In experiments on ZnCr2O4 (Fd-3m), the volume is 10.32 Å³/atom (298 K, diffraction). r2SCAN+D4 predicts that ZnCr₂O₄ [Fd-3m] has a volume of 10.2 Å³/atom.
As measured, Er2S3 (P21/m) has a band gap of 2.58 eV (monoclinic, single crystal). G0W0 from PBE gives δ-Er2S3 [P21/m] (on the r2SCAN structure) (remark: 4f levels left out) a computed least direct gap of 2.68 eV.
MS2 predicts that GaSb has a volume of 28.8 Å³/atom.
PBE predicts that YAuGe [P6₃mc] has an energy of formation of -0.85 eV/atom.
In experiments on ZrN (Fm-3m), the formation enthalpy is -87 kcal/mol (298 K). PET-OMat (a learned potential that was trained on PBE), at its own relaxed structure and not DFT's gives rock-salt ZrN [Fm-3m] an energy of formation of -1.76 eV/atom.
Experimentally, CoTiO3 (R-3) has a = 5.066, c = 13.918 Å (ilmenite type, 298 K, X-ray diffraction). r2SCAN0 predicts that CoTiO3 [R-3] has a lattice constant a of 5.042 Å and a lattice constant c of 13.828 Å.
Experimentally, CaB6 (Pm-3m) has a Young's modulus of 452 GPa (CaB6 type). LAK predicts that CaB₆ [Pm-3m] has an isotropic shear modulus of 92.2 GPa, an isotropic Young's modulus of 231 GPa, an isotropic Poisson's ratio of 0.252, an elastic constant C11 of 459 GPa, an elastic constant C12 of 3.4 GPa and an elastic constant C13 of 3.4 GPa.
Experiment gives YTiO3 (Pnma) a bulk modulus of 163 GPa (GdFeO3-type perovskite, isothermal, from high-pressure compression). r2SCAN+D3 gives perovskite YTiO₃ [Pnma] a bulk modulus of 199 GPa.
In experiments on Mg2Cu (Fddd), the formation enthalpy is -26.4 kJ/mol (powder, solution calorimetry in liquid tin). r2SCAN+rVV10 gives Mg₂Cu [Fddd] an energy of formation of -0.08 eV/atom.
revPBE+D3 gives orthorhombic YFeO₃ a static permittivity of 47.2.
B3LYP predicts that SrAuSi₃ [I4mm] has a volume of 20.4 Å³/atom.
When LiCoO2 (R-3m) is measured, the bulk modulus is 149 GPa (powder, high-pressure X-ray diffraction). HSE06+D3 gives layered LiCoO₂ a bulk modulus of 181 GPa.
As measured, YB2 (P6/mmm) has a = 3.3 Å (AlB2 type). LDA gives AlB2-type YB2 [P6/mmm] a lattice constant a of 3.245 Å and a lattice constant c of 3.804 Å.
Measurements on TmNi2B2C (phase not stated) find a Debye temperature of 320 K (1.5 to 400 K, calorimetric, specific heat). HSE06+D3 gives TmNi₂B₂C [I4/mmm] a Debye temperature of 467 K.
HSE06+D3 predicts that Th₃Si₂ [P4/mbm] has a net moment of 0.00 μB/atom.
Experimentally, OsSi (P213) has a volume of 13.22 Å³/atom (diffraction). revPBE+D3 gives FeSi-type OsSi a volume of 13.1 Å³/atom.